According to r2SCAN, monoclinic Cd₃Be₃Se₂Te₄ [Cm] has a volume per atom of 27 Å3/atom.

According to HSEsol, rhombohedral LiFeHfTiO₆ [R3] has a net magnetic moment μ of 0.5 μB/atom.

According to PBEsol, monoclinic CoNi₇Si₂Ge₂ [Pm] has a DOS within ~0.4 eV of EF of 0.467 states/eV per atom.

According to PET-OMAD-S (machine-learned potential), monoclinic ordered TaSi₀.₅Ge₁.₅ [C2] (remark: without LO-TO splitting) has a highest Γ-point phonon frequency of 348 cm^-1.

According to PBEsol, orthorhombic NbMoAuAl₅ [Pmm2] has a volume per atom of 15 Å3/atom.

At the HSE06 level, tetragonal SrCaAu₂F₈ [I422] (remark: doubtful: a missing or small moment may come from starting with too little spin, or none) shows a theoretical bandgap energy of 0.0 eV.

Experiment gives Ti3NiS6 (R-3) a volume of 16.95 Å³/atom (diffraction). At the GFN1-xTB (tight binding) level, rhombohedral Ti₃NiS₆ [R-3] (remark: doubtful: it relaxed to a cell whose proportions differ from the given one's by over 8%) shows a volume per atom of 17 Å3/atom.

At the r2SCAN level, hexagonal Pd₃InSn₂ [P-6m2] (under 1 GPa pressure) shows a DOS within ~0.2 eV of EF of 0.448 states/eV per atom.

At the HSE06+D3 level, monoclinic C₁₀H₈N₆ [P2₁/c] (under +3.38% shear between [100] and [010]) shows a theoretical Eg (direct) of 4.304 eV, an E_strained − E_unstrained of 0.234 meV per atom and a shear component of the stress tensor of 0.233 GPa.

According to DSH, orthorhombic GaOBr [Pmmn] has a theoretical bandgap energy of 5.0 eV.

At the HSE06 level, orthorhombic Fe₇Pt [Pmmm] shows a net magnetic moment μ of 2.6 μB/atom.

At the SevenNet-0 (machine-learned potential) level, tetragonal TiNb₂WCo₂ [I4mm] ((001) biaxial strain, ε = -1.5%) shows a volume per atom of 15 Å3/atom.

At the SevenNet-l3i5 (machine-learned potential) level, rhombohedral La₄NiAg₂Ga [R-3m] shows a G_Hill of 7.43 GPa, an isotropic Young's modulus in the Voigt–Reuss–Hill (VRH) scheme of 21.25 GPa, a c11 of 57.01 GPa, a c12 of 49.01 GPa, a c13 of 43.00 GPa and a c33 of 65.67 GPa.

According to PBEsol, tetragonal CuInSn [P4mm] (under 1 GPa pressure) has a lattice parameter along the a axis of 3.165 Å, a lattice constant c of 11.95 Å, a density of 8.240 g cm⁻³, an average nearest-neighbor distance ⟨dNN⟩ of 2.870 Å, a shortest Cu–neighbor distance in the first coordination shell of 2.788 Å and a longest Cu bond length in the first coordination shell of 3.593 Å.

According to HSE06, tetragonal Sr₃NiN₂O [P4/mmm] ((001) biaxial strain, ε = +0.75%) has a maximum site-projected spin moment of 1.217 μ_B.

At the optPBE-vdW level, rhombohedral GeI₃ [R-3] shows a theoretical bandgap energy of 1.6 eV.

At the HSE06+D3 level, tetragonal CS₂ [P4₂/mnm] (under 4 GPa pressure) shows a volume per atom of 21 Å3/atom.

At the rSCAN level, cubic TiReFe₄ [F-43m] shows a DOS within ~0.2 eV of EF of 0.614 states/eV per atom, a degree of spin polarisation around EF of 2.91 % and a maximum site-projected spin moment of 2.583 μ_B.

According to PET-OMat-S (machine-learned potential), trigonal InAl₂NP₂ [P3m1] (remark: without LO-TO splitting) has a highest Γ-point phonon frequency of 675 cm^-1.

According to PBEsol, KBaP [F-43m] (+1.2% biaxial strain in the (110) plane) has a volume per atom of 36 Å3/atom.

According to SCAN, monoclinic PbGe₃O₈ [C2/m] (uniaxial [010] strain of +1.6%) has an effective mass of electrons of 0.17 m_0.

At the PET-OMAD-S (machine-learned potential) level, cubic WZn₇ [Fm-3m] shows a lowest zone-center optical phonon frequency (negative if imaginary) of 30.79 cm^-1.

According to r2SCAN+rVV10, rhombohedral In₄SSe₃Te₂ [R3m] has a DOS within ~0.2 eV of EF of 0.165 states/eV per atom.

Experimentally, unstrained AlAs (cubic, F-43m) has a band gap of 2.16 eV (indirect). According to HSEsol+SOC, NiAs-type AlAs [P6₃/mmc] (uniaxially strained by +2% along [0001], zero transverse strain) has a theoretical bandgap energy of 0.0 eV.

In the lab, USb (Fm-3m) shows a volume of 29.85 Å³/atom (diffraction). According to MS0, USb [Pm-3m] has a volume per atom of 24 Å3/atom.

According to PBEsol, trigonal CsRbMg₂SbP [P-3m1] has a c33 of 28.71 GPa, a c44 of 11.88 GPa, a polycrystalline Poisson's ratio ν (Hill average) of 0.238, a polycrystalline longitudinal elastic wave velocity vl of 3.647 km s⁻¹, a transverse elastic wave velocity in the polycrystal of 2.139 km s⁻¹ and a θD^el of 217.0 K.

At the PET-OMat-S (machine-learned potential) level, Y2Co2CIn2 [C2/m] (at 2.5 GPa) shows a volume per atom of 18 Å3/atom.

At the PBEsol level, trigonal ordered Mg₀.₅Cd₀.₅Se [P3m1] shows an energy relative to the P-6m2 phase of -67.79 meV per atom.

According to HSE06, trigonal MgZnMo₂N₄ [P-3m1] has a theoretical bandgap energy of 1.4 eV.

According to LDA, monoclinic Al₄SiO₈ [C2/m] (remark: doubtful: it includes the strain energy of another functional's geometry) has a heat of formation of -3.4 eV per atom.

According to LDA, C17H15NO4 [P1] (remark: doubtful) has a hole effective mass (harmonic mean over directions) of 7.049 m_0.

According to HSEsol, monoclinic C₁₈H₁₆S₂ [P2₁/c] (under 1.5 GPa pressure) has an effective mass of electrons of 2.37 m_0.